First-principles data

vdW-DF2 gives Heusler TiRu2Si a formation enthalpy of -0.7 eV/atom. LAK gives YbKSiS4 (P21) a formation enthalpy of -1.5 eV/atom. SCAN predicts that dolomite CaMgC2O6 has a formation enthalpy of -2.4 eV/atom. When it is measured, the formation enthalpy is -2324 kJ/mol (powder, 298.15 K, HCl solution calorimetry). optB86b-vdW predicts that c-BN has a formation enthalpy of -1.4 eV/atom. Measurements on it find a formation enthalpy of -266.9 kJ/mol (powder, 298.15 K, fluorine bomb calorimetry). r2SCAN+rVV10 gives ZrGeO4 (I41/a) a formation enthalpy of -2.9 eV/atom. PBE+D3 gives orthorhombic WBi2O6 (Pca21) a formation enthalpy of -1.8 eV/atom. In the lab, WBi2O6 (Pca21) shows a formation enthalpy of -1441 kJ/mol (oxide-melt solution calorimetry). vdW-DF2 gives orthorhombic perovskite NbAgO3 (Pbcm) a formation enthalpy of -2.2 eV/atom. GGA-PBEsol predicts that AgAsSe2 (R-3m) has a formation enthalpy of -0.1 eV/atom. When AgAsSe2 (phase not stated) is measured, the formation enthalpy is -54.4 kJ/mol (298 K, EMF). r2SCANh predicts that scheelite-type NaIO4 (I41/a) has a formation enthalpy of -0.7 eV/atom. Experimentally, it has a formation enthalpy of -429.3 kJ/mol (298.15 K). BLYP predicts that Ta5Ge3 (tantalum germanide) (I4/mcm) has a formation enthalpy of -0.2 eV/atom. PBE0 predicts that β-GeS2 (P21/c) (remark: it relaxed far from the starting structure) has a formation enthalpy of -0.4 eV/atom. Experiment gives it a formation enthalpy of -125 kJ/mol (at 298 K, by fluorine bomb calorimetry). MACE-MPA-0 (a learned potential that was trained on PBE), at its own relaxed structure and not DFT's predicts that Mo5Ge3 (molybdenum germanide) (P63/mcm) has a formation enthalpy of 0.0 eV/atom. HSE06 hybrid DFT gives A15 GaCr3 a formation enthalpy of -0.1 eV/atom. Experiment gives it a formation enthalpy of -47.2 kJ/mol (powder, 298 K, direct synthesis calorimetry). vdW-DF2 gives In4Te3 (Pnnm) a formation enthalpy of -0.3 eV/atom. As measured, In4Te3 (Pnnm) has a formation enthalpy of -235.5 kJ/mol (powder, 298.15 K, bomb calorimetry of the reaction with Te to InTe). r2SCAN+rVV10 predicts that Gd2CuO4 (gadolinium copper oxide) (I4/mmm) has a formation enthalpy of -2.9 eV/atom. PBE0 gives alpha-TeO2 a formation enthalpy of -0.9 eV/atom. Experimentally, it has a formation enthalpy of -322.7 kJ/mol. MS2 predicts that Hg3Bi2S2Cl8 (C2/m) has a formation enthalpy of -0.8 eV/atom. HSE06+D3 predicts that tetragonal CsPb2Br5 (I4/mcm) has a formation enthalpy of -1.3 eV/atom. HSE06+D3 predicts that double perovskite TaYSr2O6 has a formation enthalpy of -3.4 eV/atom. optB86b-vdW predicts that La3LuSe6 (Pnnm) has a formation enthalpy of -2.0 eV/atom. rVV10 predicts that cubic Laves phase V2Hf has a formation enthalpy of 0.0 eV/atom. vdW-DF-cx predicts that CdSiP2 chalcopyrite has a formation enthalpy of -0.2 eV/atom. Measurements on it find a formation enthalpy of -108.8 kJ/mol. optB86b-vdW gives rock-salt YbS (Fm-3m) a formation enthalpy of -2.3 eV/atom. Experimentally, it has a formation enthalpy of -97.9 kcal/mol (298 K). r2SCAN meta-GGA predicts that CeSn3 (Pm-3m) has a formation enthalpy of -0.5 eV/atom. Experiment gives it a formation enthalpy of -234.4 kJ/mol, or -0.6073 eV/atom (powder, direct calorimetry).